formula  symmetry  system  method  result  experimental value
Mn3P  Cmcm  -2.4% uniaxial strain along [010], other dimensions held  DFT (PBEsol)  magnetization M 0.3 μ_B/atom  -
Cs₂MoF₅  P4/mmm  -  HSE06 hybrid DFT  maximum spin magnetic moment on a single atom 2.582 Bohr magnetons  -
InGaAl₅P₇  R3m  -  r2SCAN meta-GGA  C33 173.5 GPa; C44 42.85 GPa; polycrystalline Poisson's ratio ν (Hill average) 0.261; empirical-model Hv 7.394 GPa; polycrystalline longitudinal elastic wave velocity v_l 7.109 km s⁻¹; speed of sound (shear waves, polycrystal) 4.041 km s⁻¹  -
Na₂O  P3̄m1  -  r2SCAN meta-GGA  cell volume per atom 18 Å3/atom  Na2O (Fm-3m): volume 14.25 Å³/atom (diffraction)